Computed values

With PBEsol, we obtain for a (10-10) slab of GaAl2As3 (gallium aluminum arsenide) (space group P6_3mc) (10.4-Å-thick slab) an E_vac − E_CBM of 4.03 eV.

With MACE-MPA-0 (machine-learned potential), we obtain for Mn3Ir2Se8 (manganese iridium selenide) (space group C2/m) (remark: not the ground state) a polycrystalline shear modulus in the Voigt-Reuss-Hill approximation of 14.95 GPa, a VRH Young's modulus of 40.00 GPa, an ω_max(Γ) of the simulation cell of 230.4 cm⁻¹, a polycrystalline Poisson's ratio ν (Hill average) of 0.337, a polycrystalline P-wave velocity of 3.018 km/s and a polycrystalline transverse sound velocity of 1.496 km/s.

With r2SCAN, we obtain for a (010) slab of Ca-Ni-Al compound CaNiAl (space group Pbcm) (3.7-Å-thick slab) a density of states N(E) averaged over approximately EF ± 0.2 eV of 0.653 states/eV per atom.

Calculations on a neutral Sr vacancy in BaSrSi (space group F-43m) (24-atom cell) with PBEsol (remark: doubtful: the moment doesn't fit the electron count, so bands are partly filled on this k-mesh) yield a net spin magnetization integrated over the cell of 0.666 Bohr magnetons and a max. atomic spin moment ms of 0.078 Bohr magnetons.

Calculations on Sr3NBi (space group Pm-3m) with PET-MAD-S 1.6 (machine-learned potential) yield a bulk modulus K of 45 GPa.

Calculations on an ultrathin sheet of BiSb3Se4Te2 (space group Cm) (2 monolayers) with LDA (remark: doubtful) yield an ionization potential of 5.58 eV.

With HSE06, we obtain for P at the S position (P_{S}) (4-fold site) in covellite CuS (P doping level: 5.56%) a density of states N(E) averaged over approximately EF ± 0.4 eV of 0.227 states/eV per atom.

Calculations on a thin (110)-oriented layer of Ti-Fe-In compound Ti2FeIn (slab thickness of about 8 Å, indexed in the ordered cell, In atoms nearest the surface replaced with Cd) with LDA yield a theoretical E_gap of 0.00 eV.

Calculations on the (11-20) surface of ScMoC2 (space group P63/mmc) (6.2 Å film) with HSE06 yield a theoretical E_gap of 0.00 eV.

With DD-r2SCANH, we obtain for NaSc2BiO6 (sodium scandium bismuth oxide) (space group R3) a theoretical energy separation between the highest filled and lowest empty states of 4.079 eV.

With r2SCAN+rVV10, we obtain for Au substituting for Co in CaCoSi (space group P4/nmm) (1 in 8) a ΔE_sub of 0.55 eV.

Calculations on Ir at the Si position (Ir_{Si}) in InSiTe3 (space group P-31m) (1 of 6 replaced) with HSE06+D3(BJ) yield a theoretical energy separation between the highest filled and lowest empty states of 0.000 eV.

With LAK, we obtain for GaAl2N3 (gallium aluminum nitride) (space group Cc) an onset energy of strong light absorption (abs. coeff. 10/μm) of 5.463 eV, a R(589 nm) of 12.54 %, a RI at 589 nm of 2.097, a k (589 nm) of 0.000, a RI at 193 nm of 2.763 and a k (193 nm) of 0.347. Experiment gives GaAl2N3 (alloy, P63mc) a refractive index of 2.211 (film, along c, prism coupling at 632.8 nm).

Calculations on Au4Bi4O4SSe3 (space group Imm2) with r2SCAN yield a cell volume per atom of 19.4 A^3/atom.

Calculations on Br2Cl4K2Mn(101) (space group I4/mmm) (5.7-Å-thick slab) with HISS yield a max. atomic spin moment ms of 3.482 Bohr magnetons.

Calculations on Nb substituting for La in La2BiO2 (space group I4/mmm) (10% Nb) with HSE12s yield a density of states N(E) averaged over approximately EF ± 0.4 eV of 0.245 states/eV per atom.

Calculations on Br3Cl3PtRa (space group Cm) with mBEEF yield a reciprocal of the direction-averaged inverse hole effective mass of 2.029 m_0 and a formation energy referenced to the R-3m phases of RaPtCl6 and RaPtBr6 of 4.489 meV per atom.

With MACE-MPA-0 (machine-learned potential), we obtain for CGe2Mo2Y2 (space group C2/m) (remark: without LO-TO splitting) a highest Γ-point phonon frequency of 620 cm⁻¹.

With HSE06, we obtain for Ge at the In position (Ge_{In}) in Pd-Cu-In compound Pd3Cu3In2 (space group Pmmm) (1 of 8 replaced) a density of states N(E) averaged over approximately EF ± 0.4 eV of 0.279 states/eV per atom.

Calculations on a (110) film of Zr3Se (about 8 Å thick, with Hf for the outermost Zr) with BLYP yield a work function φ of 2.72 eV.

Calculations on a (100) slab of SrPdRuGe2 (strontium palladium ruthenium germanide) (space group I-4m2) (8.4-Å-thick slab) with PBEsol yield a density of states N(E) averaged over approximately EF ± 0.2 eV of 0.468 states/eV per atom.

With HSE06, we obtain for BPTa2 (space group P6_3/mmc) a density of states N(E) averaged over approximately EF ± 0.4 eV of 0.174 states/eV per atom.

Calculations on CsHSe(11-20) (space group R3m) (8.4-Å-thick slab) with HSE06 yield a theoretical Eg (direct) of 3.513 eV.

With HSE06, we obtain for Li at the Ru position (Li_{Ru}) in marcasite-type N2Ru (1 of 8 replaced) (remark: doubtful: it includes the strain energy of another functional's geometry) a ΔE_sub of -0.47 eV.

With PBEsol, we obtain for a (0001) slab of U-Pt compound UPt3 (space group P6_3/mmc) (7.4-Å-thick slab) a density of states N(E) averaged over approximately EF ± 0.2 eV of 1.851 states/eV per atom, a spin polarization near EF of 86.57 % and a max. atomic spin moment ms of 1.594 Bohr magnetons.

With PBEsol, we obtain for Co at the Al position (Co_{Al}) in NiAs-type AlP (1 of 18 replaced) a density of states N(E) averaged over approximately EF ± 0.4 eV of 0.227 states/eV per atom.

With HSE06, we obtain for a neutral Sn vacancy in SnSCNF (space group Pnma) (40-atom cell, from the pure elements) (remark: doubtful: it includes the strain energy of another functional's geometry) an E_f of 3.59 eV.

Calculations on ordered In0.8Ga0.2As(11-20) (space group R3m) (6.4-Å-thick slab) with PBEsol yield a γ_surf of 0.58 J m-2.

Calculations on Br2Cl4PdTl2(100) (space group I4/mmm) (6.9-Å-thick slab) with vdW-DF-C09 (remark: doubtful: it includes the strain energy of another functional's geometry) yield a γ_surf of 0.26 J m-2.

Calculations on the Ca-La-Ir compound Ca2La3Ir2 (space group C2/m) with PBEsol yield a cell volume per atom of 28.8 A^3/atom.

With r2SCAN+D3(BJ), we obtain for Li at the Nb position (Li_{Nb}) in 2H-NbS2 (1 of 8 replaced) a unit-cell edge length a of 3.343 angstrom, a c lattice constant of 11.80 angstrom, an avg. dopant–NN distance (6 neighbors) of 2.533 angstrom and a ΔV_atom/V_atom of -0.460 %.

With vdW-DF, we obtain for a neutral O vacancy (site 5 of 5) in H4MnPO5F (space group P-1) (24-atom cell) a theoretical max. energy gap near EF of 2.034 eV and a theoretical energy separation between the highest filled and lowest empty states of 2.034 eV.